Simulation summary

According to PBE, NiSi₃P₄ (P4̄3m, #215) has a computed bandgap of 0.49 eV.
At the HSE06 level, TlAgTe (P4/nmm, #129) shows a computed bandgap of 0.95 eV.
According to r²SCAN, CoBeB (P3₂12, #153) has a computed bandgap of 0.00 eV.
At the r2SCAN+rVV10 level, B2 CaTe shows a computed bandgap of 0.18 eV. Experimentally, CaTe (Fm-3m) has an optical gap of 4.1 eV.
At the GW (G0W0 from r2SCAN) level, delafossite AgScO2 (R-3m) shows a computed bandgap of 3.70 eV. As measured, it has an optical gap of 3.8 eV (powder, diffuse reflectance).
At the DD-r2SCANH with spin-orbit coupling level, Ca₂AsCl (R3̄m, #166) shows a computed bandgap of 2.52 eV.
According to HSE06, beta-Ag₂HgI₄ has a computed bandgap of 2.22 eV. As measured, Ag2HgI4 (I-4) has a band gap of 2.45 eV (nanostructure, diffuse reflectance).
At the HSE06 level, LiNbVO₃ (P6₃mc, #186) shows a computed bandgap of 0.80 eV.
At the r²SCAN level, Th₂Mn₂Ge₂C (C2/m, #12) shows a computed bandgap of 0.00 eV.
At the r2SCANh level, AgGaGeSe₄ (I4̄, #82) shows a computed bandgap of 2.30 eV. When AgGaGeSe4 (tetragonal) is measured, the band gap is 2.27 eV.
At the HSE06 level, Li₄CuAlSe₄ (P2₁/m, #11) shows a computed bandgap of 3.13 eV.
At the r²SCAN level, ReTc2C (P-6m2) shows a computed bandgap of 0.00 eV.